DFT results

DFT (LDA) gives a nanosheet of monoclinic zinc tungsten oxide [C2/c, #15] (1L) a cleavage energy of 0.44 J m⁻².

DFT-PBEsol predicts that a neutral vacancy on the O sublattice in O3-type sodium cobalt oxide (supercell size: 28 atoms, reference: pure elements) has a defect formation energy of 3.64 eV.

DFT-PBEsol gives tetragonal niobium tungsten carbide NbWC$_2$ [P4/mmm, #123] a density of 11.78 g/cc, an avg. NN distance r$_{NN}$ of 2.195 Å, an average nearest-neighbor distance around Nb (CN = 6) of 2.197 Å and an average nearest-neighbor distance around W (CN = 6) of 2.197 Å.

DFT-PBEsol gives orthorhombic Co$_2$PAs [Pmn2$_1$, #31] an atomic volume of 12.0 Å3/atom.

HSE03 predicts that a nanosheet of Ga$_2$TeS (remark: doubtful) has an electron affinity of 4.39 eV.

DFT-PBE gives a (001)-oriented FeSi-type chromium monosilicide surface (4.6 Å thick) a WF of 4.61 eV. Experimentally, CrSi (P213) has a work function of 3.47 eV (298 K).

DFT-PBE predicts that B4N2PAs [P3m1] has an elastic modulus C$_{33}$ of 592.7 GPa, an elastic modulus C$_{44}$ of 139.9 GPa, a ν$_{VRH}$ of 0.220, a theoretical Vickers hardness (H$_v$, empirical model) of 20.34 GPa, a longitudinal sound velocity v$_l$ (polycrystalline) of 9.774 km s⁻¹ and a speed of sound (shear waves, polycrystal) of 5.857 km s⁻¹.

B3LYP predicts that trigonal Mo$_2$Se$_3$Te [P3m1, #156] has a computed max. energy gap near E$_F$ of 1.520 eV and a computed energy gap between occupied and unoccupied states of 1.520 eV. In the lab, Mo2Se3Te (alloy, P63/mmc) shows an optical gap of 1.42 eV (1 layer, photoluminescence peak).

DFT (r2SCAN) gives orthorhombic intermetallic Mg$_5$Al$_3$ [Amm2, #38] a density of electronic states g(E) within roughly 0.4 eV on either side of the Fermi level of 0.388 states/eV per atom.

PET-MAD-S 1.6 (machine-learned potential) predicts that rhombohedral intermetallic Au$_4$Zn$_3$Cd [R-3m, #166] has a ΔH$_{mix}$ relative to AuCd (R-3m) and AuZn (R-3m) of 25.84 meV atom⁻¹.

DFT-PBEsol gives a Mn-for-Zn substitution (site 1 of 3) in monoclinic magnesium zinc oxide MgZn$_3$O$_4$ [Cm, #8] (-2.4% biaxial strain in the (11-20) plane, 1/12 doping) a cell spin magnetic moment of 4.969 μ_B and a largest local spin magnetic moment μ$_{spin}$ of 3.750 μ_B.

DFT-PBEsol predicts that an In-for-Pb substitution (site 1 of 2) in monoclinic lead tin selenide Pb$_4$SnSe$_5$ [C2/m, #12] (1 of 12 replaced) has a computed max. energy gap near E$_F$ of 0.306 eV and a computed energy gap between occupied and unoccupied states of 0.000 eV.

PET-OMat-S (machine-learned potential) gives a Sb-for-Te substitution (site 3 of 7) in trigonal Mo$_4$SeTe$_7$ [P3m1, #156] (1 of 21 replaced) (remark: doubtful: it includes the strain energy of another functional's geometry) a substitution energy E$_{sub}$ of 1.00 eV.

DFT (r2SCAN) predicts that a (010)-oriented orthorhombic calcium orthoplumbate surface [Pbam, #55] (14.6 Å thick) has an electron affinity of 3.22 eV.

r2SCAN+rVV10 predicts that the (10-10) surface of layered hexagonal AlN [P63/mmc] (14.3 Å film) has an electron affinity of 2.67 eV. Experimentally, AlN (wurtzite, P63mc) has an electron affinity of 1.9 eV (298 K).

DFT-PBE gives a (010)-oriented monoclinic intermetallic HgPb$_2$Sn surface [Cm, #8] (6.8 Å thick) (remark: doubtful) an electronic density of states at the Fermi level N(E$_F$) of 0.377 states/eV per atom.

DFT (LDA) gives a neutral vacancy on the Mg sublattice in monoclinic intermetallic MgIn$_2$ [C2/m, #12] (calculated in a cell of 27 atoms) a density of electronic states g(E) within roughly 0.4 eV on either side of the Fermi level of 0.424 states/eV per atom.

PET-OMAD-S+D3(BJ) (machine-learned potential) predicts that BeBr2 [Ibam] has an atomic volume of 24.4 Å3/atom. When BeBr2 (Ibam) is measured, the volume is 26.77 Å³/atom (diffraction).

PET-OMat-S (machine-learned potential) predicts that monoclinic iron nickel carbide Fe$_5$NiC$_2$ [C2, #5] has a Hill shear modulus of 74.15 GPa, a Hill-averaged Young's modulus of 198.1 GPa, a maximum phonon frequency at Γ (simulation cell) of 630.6 cm-1 and a ΔH$_{mix}$ relative to Ni$_3$C (R-3c) and Fe$_3$C (R-3c) of 9.877 meV atom⁻¹.

DFT (r2SCAN) predicts that neutral H at an interstitial site in half-Heusler lanthanum platinum bismuthide (calculated in a cell of 24 atoms) has a computed energy gap between occupied and unoccupied states of 0.000 eV.

DFT (r2SCAN) gives a (11-20)-oriented trigonal AlGa$_2$BAs$_4$ surface [P3m1, #156] (3.8 Å thick) an E$_{vac}$ − E$_{VBM}$ of 5.52 eV.

r2SCAN+rVV10 gives a (11-20)-oriented rhombohedral SnPbSSe surface [R3m, #160] (8.5 Å thick) an E$_{vac}$ − E$_{VBM}$ of 4.59 eV.

DFT-PBE predicts that a (010)-oriented orthorhombic hafnium zirconate surface [Pmmn, #59] (7.2 Å thick) has an E$_{vac}$ − E$_{VBM}$ of 5.94 eV.

DFT-PBE predicts that a (11-20)-oriented rhombohedral nickel trialuminide surface [R-3m, #166] (5.7 Å thick) has an avg. NN distance r$_{NN}$ of 2.481 Å, a z$_{max}$ − z$_{min}$ of the slab's atomic positions of 4.362 Å and a shortest interatomic contact of 2.336 Å.